Simulation summary

* PuTe [Pm-3m]: SevenNet-0 (machine-learned potential) cell volume per atom 27.5 Å3/atom; vs measured: PuTe (Fm-3m): volume = 29.09 Å³/atom (diffraction)
* tetragonal Hf4WC2N3 [I4mm]: r²SCAN cell volume per atom 11.5 Å3/atom
* orthorhombic Mo3Pd5 [Pmm2]: EAM (force field) cell volume per atom 15.9 Å3/atom
* monoclinic TaW3C2N2 [Cm], -1.6% axial strain in the [001] direction: r²SCAN a-axis length 7.632 Å, unit-cell parameter b 2.928 Å, unit-cell parameter c 7.494 Å, ρ 15.66 g/cc, mean nearest-neighbor separation 2.173 Å, smallest first-neighbour distance of carbon 2.167 Å